Simulation summary

When MgNa2SnS4 (space group P-42m) is calculated with r²SCAN, the ΔE$_{f}$ is -1.14 eV per atom. We ran GGA-PBEsol on tetragonal Cu$_{2}$CdGeSe$_{4}$ and found that its ΔE$_{f}$ is -0.32 eV per atom. When MgLaAgSn2 (space group I-4m2) is calculated with r²SCAN, the average volume per atom is 25.5 Å³/atom. We ran PET-OMat-S (machine-learned potential) on AlMoN$_{2}$ (space group P$\bar{3}$m1) and found that its G$_{VRH}$ is 198.7 GPa, its VRH-averaged elastic modulus E is 485.1 GPa, its elastic stiffness constant C$_{11}$ is 528.5 GPa, its elastic stiffness constant C$_{12}$ is 143.7 GPa, its elastic stiffness constant C$_{13}$ is 140.4 GPa and its elastic stiffness constant C$_{33}$ is 720.4 GPa. We ran GGA-PBEsol on U3O8 (space group P-62m) (started as P-62m) and found that its net spin moment is 0.18 μB per atom. We ran vdW-DF on IrPd$_{2}$ (space group I4/mmm) (P = 4 GPa) and found that its electronic density of states near the Fermi level (within about 0.2 eV) is 1.764 states/eV per atom and its Fermi-surface average of v$_{F}$ is 3.209 10⁵ m/s. When KFeHf2O6 (space group Amm2) is calculated with GGA-PBEsol (remark: not the ground state), the highest spin magnetic moment among all atomic sites is 3.891 Bohr magnetons. When Fe$_{2}$Co$_{5}$ (space group Immm) is calculated with EAM (force field), the average volume per atom is 11.2 Å³/atom. We ran rVV10 on C$_{10}$H$_{10}$Cl$_{4}$N$_{2}$Pt (space group C2/m) and found that its average volume per atom is 11.6 Å³/atom. In experiments on it, the volume is 11.74 Å³/atom (173 K, diffraction). We ran SevenNet-0 (machine-learned potential) on Ti$_{6}$O (space group P$\bar{3}$1c) (biaxially strained by -1% in the (0001) plane) and found that its average volume per atom is 15.1 Å³/atom. Experiment gives unstrained Ti6O (P-31c) a volume of 15.49 Å³/atom (diffraction). We ran PET-OMAD-S (machine-learned potential) on In$_{2}$SnS (space group Pmn2$_{1}$) and found that its ΔE$_{f}$ is -0.17 eV per atom. We ran optB86b-vdW on Ni$_{3}$P$_{2}$ (space group P$\bar{4}$m2) (using the Rh$_{3}$P$_{2}$ cell parameters) and found that its electronic density of states near the Fermi level (within about 0.2 eV) is 0.756 states/eV per atom. We ran HSE on K$_{6}$Fe$_{2}$O$_{5}$ (space group Cm) (+1.6% strain applied along the [001] axis) and found that its calculated lowest direct band-gap energy E$_{dir}$ is 2.846 eV and its stress along the uniaxial loading direction (positive for tension) is 0.495 GPa. When Sm$_{2}$FeGe$_{4}$ (space group Amm2) is calculated with GGA-PBEsol, the theoretical density is 7.784 g cm⁻³, the mean nearest-neighbor separation is 2.573 Å, the unit-cell parameter a is 4.175 Å, the lattice constant b is 4.305 Å, the c lattice constant is 15.36 Å and the average first-shell bond length around the Sm site is 3.161 Å. We ran HSE on Cd$_{6}$S$_{2}$SeTe$_{3}$ (space group P3m1) (+1% strain applied along the [0001] axis) and found that its average volume per atom is 31.0 Å³/atom. When PbSnSSe (space group Pmm2) is calculated with r²SCAN+rVV10, the unit-cell parameter a is 4.190 Å, the lattice constant b is 4.236 Å, the c lattice constant is 11.75 Å, the theoretical density is 6.960 g cm⁻³ and the mean nearest-neighbor separation is 2.698 Å. We ran GGA-PBEsol on Ir$_{3}$Si$_{2}$ (space group P$\bar{3}$m1) (biaxially strained by +1% in the (0001) plane) and found that its average volume per atom is 14.1 Å³/atom. We ran M06-SX on Ag$_{3}$In$_{2}$ (space group P$\bar{3}$m1) and found that its calculated bandgap is 0.00 eV. We ran SCAN on cotunnite HfO$_{2}$ (space group Pnma) and found that its calculated bandgap is 3.87 eV. As measured, HfO2 (phase not stated) has a band gap of 5.65 eV (indirect). When CrMn$_{2}$Ni (space group Fm$\bar{3}$m) is calculated with MS-B86bl (remark: doubtful), the calculated bandgap is 0.00 eV. When Na$_{2}$TiN$_{2}$ (space group P$\bar{3}$m1) is calculated with r²SCAN, the theoretical density is 2.702 g cm⁻³, the mean nearest-neighbor separation is 2.190 Å, the unit-cell parameter a is 3.118 Å, the c lattice constant is 8.893 Å and the avg. NN distance at the Na site (3 neighbors) is 2.334 Å. When Zr$_{3}$PtS$_{6}$Se$_{2}$ (space group P3m1) is calculated with SCAN0, the calculated lowest direct band-gap energy E$_{dir}$ is 2.651 eV. When NaBiSTe (space group R3m) is calculated with HSE (remark: doubtful), the hole effective mass (harmonic mean over directions) is 0.648 m0. When Na$_{2}$SrCdSb$_{2}$ (space group P$\bar{4}$m2) is calculated with GGA-PBEsol, the elastic stiffness constant C$_{33}$ is 45.19 GPa, the elastic stiffness constant C$_{44}$ is 6.12 GPa, the polycrystalline Poisson's ratio ν (Hill average) is 0.307, the longitudinal sound speed in the polycrystalline material is 2.946 km/s, the polycrystalline shear wave velocity is 1.556 km/s and the elastic Debye temperature θ$_{D}$ is 164.0 K.